Computed values

CuCo7 in P4/mmm, -0.5% biaxial strain in the (001) plane by GGA-PBEsol => DOS near EF (about ±0.2 eV) 1.130 states/eV per atom, near-EF spin polarization -72.40 %, max. atomic spin moment ms 1.643 μ_B
GaAl2B3N6 in P3m1, +4.5% shear strain between [11-20] and [1-100] by HSE03 => calculated electronic band gap 4.48 eV
C3Si5 in P3m1 by GGA-PBE => formation energy 0.11 eV per atom
Ti2PtPdSi2 in Pmn2_1, -2.4% uniaxial strain along [001] by r²SCAN => a-axis length 3.821 Å, b lattice parameter 6.382 Å, unit-cell edge length c 7.189 Å, theoretical density 8.588 g/cm^3, mean nearest-neighbor separation 2.451 Å, minimum first-shell distance around Ti 2.609 Å
CoRu in P63/mmc by r²SCAN => formation energy 0.22 eV per atom
trigonal Te by GGA-PBE => lowest optical-branch frequency at the BZ center (negative for an imaginary mode) 81.67 cm⁻¹
ordered Mg0.375Zn0.625O in P3m1, +3% uniaxial strain along [1-100] by GGA-PBEsol => hole effective mass (harmonic mean over directions) 0.763 m_0, strain energy per atom 4.067 meV per atom, uniaxial stress (+ tensile, − compressive) 3.719 GPa
Lu2Se3 in R-3c, on the lattice of Lu2S3 by GGA-PBEsol => calculated minimum direct energy gap 1.575 eV
ZrBeSi in P6_3/mmc, +1.5% biaxial strain in the (10-10) plane by GGA-PBEsol => volume per atom 14.6 A^3/atom
ordered AlSb0.25As0.75 in P3m1 by GFN1-xTB (tight binding) (remark: without LO-TO splitting) => highest optical phonon frequency at Γ 404 cm⁻¹
NaNbS3 in R3c by HSE => calculated minimum direct energy gap 1.424 eV
beta-Si3N4 in P63/m, -1% uniaxial strain along [1-100] by r²SCAN => CBM effective mass 0.49 m_0 [observed: Si3N4 (amorphous): electron mass = 0.5 m_e (film, approximate value)]
ordered Sn0.2Si0.8C in I-4m2, +5.4% shear strain between [100] and [001] by GGA-PBE => lowest optical-branch frequency at the BZ center (negative for an imaginary mode) 138.4 cm⁻¹
3C-SiC by PET-MAD-S 1.6 (machine-learned potential) => bulk modulus B0 204 GPa [observed: bulk modulus = 227 GPa (3C, Raman)]
MgSiO3 ilmenite by r²SCAN => volume per atom 8.8 A^3/atom [observed: volume = 8.75 Å³/atom (diffraction)]
WO3 in Cmcm, -1% uniaxial strain along [100] by GGA-PBEsol => CBM effective mass 0.38 m_0 [observed: unstrained WO3 (P21/c): electron mass = 0.9 m_e (298 K, approximate value)]